Simulation summary

PBEsol run on ZnCdTe2 in No. 115, -2.4% (110) biaxial strain finished: mh* (harmonic average over directions) = 0.156 mₑ, energy relative to the unstrained structure = 6.082 meV/atom, average of the two in-plane principal stresses (tension taken as positive) = -1.343 GPa
LDA run on Sn2SrNaO6 in No. 65, in the NaSrNb2O6 lattice (remark: doubtful) finished: density of states within about 0.2 eV of the Fermi energy = 0.625 states/eV per atom
optB88-vdW run on Mo2Te3S, sheet, +2.4% biaxial strain in its plane (remark: doubtful) finished: electron affinity = 4.17 eV
PBE run on SnZnO3 in No. 12, +1.5% uniaxial strain parallel to [001] finished: average volume per atom = 12.9 A^3/atom
PBEsol run on SrCaCu2O4 in P4/mmm, +1% biaxial strain in the (001) plane finished: a-axis length = 3.893 Å, cell length c = 6.534 Å, ρ = 5.346 g/cm³, average nearest-neighbor distance = 2.096 Å, shortest bond length from Ca to its first coordination sphere = 2.486 Å, first-shell Ca bond distance (max.) = 2.486 Å
PBE+D3(BJ) run on AlBNP in P-6m2 finished: heat of formation = -0.42 eV/atom
PET-MAD-S 1.6 (machine-learned potential) run on AlN in No. 216, +2.25% (111) biaxial strain finished: energy relative to the unstrained structure = 15.31 meV/atom, average of the two in-plane principal stresses (tension taken as positive) = 10.11 GPa
AM05 run on lead-tin yellow type I (SnPb2O4) in No. 135 finished: calculated VBM–CBM gap = 1.94 eV
PBE+U+D3(BJ)-ATM run on InCu2ScO4 in No. 164 finished: electron effective mass m* = 0.43 mₑ
PBE run on Ni5CrY2 in No. 160 finished: total magnetic moment per atom = 0.42 μB/atom
r2SCAN run on WTaTiSi6 in No. 3 finished: avg. NN distance at the W site (10 neighbors) = 2.661 Å
SevenNet-0 (machine-learned potential) run on AlGaIn3P5 in No. 44 finished: average volume per atom = 24.0 A^3/atom
PBEsol run on rocksalt SrTe, -1.2% (111) biaxial strain finished: calculated direct gap Eg,dir = 2.250 eV [experiment: unstrained SrTe (Fm-3m): smallest direct gap = 3.6 eV (optical spectroscopy)]
r2SCAN run on AlGaTi2 in No. 65 finished: average volume per atom = 15.7 A^3/atom
PBEsol run on TiRb4Se4 in No. 215 (remark: without LO-TO splitting) finished: highest Γ-point phonon frequency = 330 cm-1
PET-OMat-S (machine-learned potential) run on AlAg2Co2As in No. 156 finished: lowest zone-center optical phonon frequency (negative if imaginary) = 87.53 cm-1
PBEsol run on In2Cd3O6 in No. 160 finished: average volume per atom = 14.9 A^3/atom
PET-MAD-S 1.6 (machine-learned potential) run on AlY2As3 in No. 187 finished: average volume per atom = 23.1 A^3/atom
PET-MAD-S 1.6 (machine-learned potential) run on hcp Al in P63/mmc finished: average volume per atom = 16.0 A^3/atom [experiment: Al (Fm-3m): volume = 16.41 Å³/atom (diffraction)]
r2SCAN run on PbCu2O2 in No. 15, -2.25% biaxial (010) strain at constant perpendicular cell length finished: energy relative to the unstrained structure = 8.777 meV/atom, average of the two in-plane principal stresses (tension taken as positive) = -4.000 GPa
PBE run on Ni3Co3Fe2 in No. 47, +4.5% (001) biaxial strain finished: a-axis length = 3.679 Å, b = 3.701 Å, cell length c = 6.751 Å, ρ = 8.392 g/cm³, average nearest-neighbor distance = 2.491 Å, shortest bond length from Ni to its first coordination sphere = 2.484 Å
PBEsol run on AlBNAs in No. 160, -2.25% (10-10) biaxial strain finished: average volume per atom = 11.9 A^3/atom
r2SCAN run on Al6WTi in No. 12, +3% uniaxial strain parallel to [010] finished: average volume per atom = 15.3 A^3/atom
PET-OMat-S (machine-learned potential) run on OsK2Br6 in No. 225, -1% uniaxial strain parallel to [001] finished: energy relative to the unstrained structure = 0.097 meV/atom, longitudinal stress in uniaxial tension (+) or compression (−) = -0.100 GPa
r2SCAN run on hexagonal LiO, +1.5% biaxial (0001) strain at constant perpendicular cell length finished: energy relative to the unstrained structure = 2.409 meV/atom, average of the two in-plane principal stresses (tension taken as positive) = 3.405 GPa
PBE run on TiMg2SiO6 in No. 146 finished: electron effective mass m* = 2.11 mₑ
r2SCAN run on GeSi5 in No. 8, -1.2% (001) biaxial strain finished: energy relative to the unstrained structure = 4.126 meV/atom, average of the two in-plane principal stresses (tension taken as positive) = -2.516 GPa
PBE run on Al4NbMo in No. 3 finished: a-axis length = 4.941 Å, b = 6.921 Å, cell length c = 8.535 Å, ρ = 5.066 g/cm³, average nearest-neighbor distance = 2.658 Å, conventional unit-cell parameter β = 90.01 deg
PBE0@PBE run on zinc-blende CdS in F-43m finished: calculated direct gap Eg,dir = 2.611 eV [experiment: band gap = 2.5 eV (cubic, direct)]
PBE+D3(BJ) run on 3R-NbS2 in No. 160 finished: calculated VBM–CBM gap = 0.00 eV [experiment: NbS2 (P63/mmc): band gap = 0 eV (a metal, no gap)]
r2SCAN run on AlInN2 in No. 156 finished: lowest zone-center optical phonon frequency (negative if imaginary) = 151.2 cm-1, direction-averaged optical dielectric constant = 5.610, static refractive index n(0) averaged over directions = 2.369
PBE+D3(BJ) run on W4S3Se5 in No. 156, -2% (0001) biaxial strain finished: electron effective mass m* = 0.44 mₑ